Simulation summary

1. C1 Ga1 Mo2 (space group R3m), manganese incorporated on the molybdenum sublattice (site 1 of 2), 25% Mn: DFT (PBEsol) electronic density of states near the Fermi level (within about 0.4 eV) 0.517 states/eV per atom, electron spin polarization in an energy window around EF -11.81 %, total spin magnetic moment of the cell 1.78 μB, maximum spin magnetic moment on a single atom 1.668 μB
2. Ga3 In1 N2 Sb2 (space group Cm): MACE-MPA-0 (machine-learned potential) (remark: without LO-TO splitting) ω_max(Γ) 408 1/cm
3. Cd1 Cl6 Cr1 Rb1 (space group P312), manganese incorporated on the chromium sublattice, 1 in 6: DFT (r2SCAN) ΔE_sub 0.7 eV
4. SnGe4S2Te3 (space group R3m), (11-20) surface, 4.1 Å film: DFT (r2SCAN) computed band gap 1.1 eV
5. Mn2Ge (space group P63/mmc), (10-10) surface, 7.1 Å film: HISS (remark: doubtful: it includes the strain energy of another functional's geometry) specific surface energy 0.3 J m-2
6. Lu1 O3 Y1 (space group R3c), (11-20) facet, 8.5 Å film: DFT (r2SCAN) electron affinity 2.1 eV
7. Ag1 Cu1 Ni1 Sn1 (space group R-3m), (10-10) facet, 5.0 Å film: DFT (PBEsol) electron work function 4.5 eV
8. Co3 Ir6 Sc1 Zr2 (space group C2/m): optB88-vdW+SOC net magnetization 0.1 Bohr magnetons per atom
9. Te4 Tl4 Zr1 (space group C2/m), (110) facet, 16.2 Å film: DFT (LDA) electron affinity 4.0 eV
10. S1 Se1 Te1 Zn3 (space group Pm), bismuth incorporated on the tellurium sublattice (site 1 of 2), 1 in 4: hybrid DFT (HSE06) (remark: doubtful: it includes the strain energy of another functional's geometry) ΔE_sub 2.3 eV
11. Pb5Sn3S4Se4 (space group Pmm2), As substituting for S (site 3 of 4), 25% As: hybrid DFT (HSE06) computed E_gap (HOMO-LUMO) 0.000 eV
12. CoPt (space group I41/amd): hybrid DFT (HSE06) (remark: doubtful: it includes the strain energy of another functional's geometry) ΔEf -0.3 eV/atom; vs measured: CoPt (P4/mmm): formation enthalpy -25 kJ/mol, or -0.13 eV/atom (thermochemical compilation)
13. Br1 Cl4 Cs2 Ge1 I1 (space group I4mm): DFT (r2SCAN) stiffness matrix element C33 13.18 GPa, stiffness matrix element C44 8.06 GPa, excess enthalpy over a mechanical mixture of I4mm Cs2GeCl5I and I4mm Cs2GeBr5I 0.445 meV/atom, Poisson's ratio (Voigt–Reuss–Hill average) 0.268, longitudinal wave speed cL in a polycrystal 2.311 km s⁻¹, polycrystalline transverse sound velocity 1.302 km s⁻¹
14. Hf2ZrSe2Te4 (space group P3m1): HSE06+D3(BJ) electronic density of states near the Fermi level (within about 0.4 eV) 0.113 states/eV per atom
15. MgCd3S2Se2 (space group Amm2), neutral Se-on-S antisite (next to 4 Cd), 32-atom cell: DFT (PBEsol) computed widest DOS gap near the Fermi level EF 1.069 eV, computed E_gap (HOMO-LUMO) 1.069 eV
16. Al1 Ga1 Mg1 Pt2 (space group Fmm2): WC (remark: doubtful: it includes the strain energy of another functional's geometry) ΔEf -0.8 eV/atom
17. As2 In1 Sr2 (space group Cmc21), (100) facet, 6.5 Å film: hybrid DFT (HSE06) (remark: doubtful: this k-mesh is coarse for a metal) electron work function 3.3 eV
18. Ge2 Ir1 La1 Mg1 (space group I-4m2), (100) facet, 12.5 Å film: DFT (PBEsol) specific surface energy 1.4 J m-2
19. Ba1 Ge1 Ni1 (space group Pnma), indium incorporated on the germanium sublattice, 1 in 8: r2SCAN+SOC electronic density of states near the Fermi level (within about 0.4 eV) 0.584 states/eV per atom
20. L12 TiPd3, scandium incorporated on the titanium sublattice, 25% Sc: AM05 (remark: doubtful: the average over energy may be far from the value at the Fermi level itself, and can even change the other way) electronic density of states near the Fermi level (within about 0.4 eV) 0.307 states/eV per atom
21. Pd5Zn2Si (space group Pbam), (100) surface, 8.1 Å film: HSE12s (remark: doubtful: it includes the strain energy of another functional's geometry) specific surface energy 1.3 J m-2
22. Bi2 Ni4 Sb2 Zr3 (space group Fmm2), niobium incorporated on the zirconium sublattice (site 2 of 2), 1 in 9: PET-OMat-S (machine-learned potential) ΔE_sub 1.5 eV
23. As1 S2 Y3 (space group Immm), neutral boron interstitial, 30-atom cell, from the pure elements: DFT (LDA) (remark: doubtful: it includes the strain energy of another functional's geometry) E_f 2.6 eV
24. Co7 Ni5 Pd4 (space group Pmm2): SCAN+rVV10 (remark: doubtful: it includes the strain energy of another functional's geometry) ΔEf 0.0 eV/atom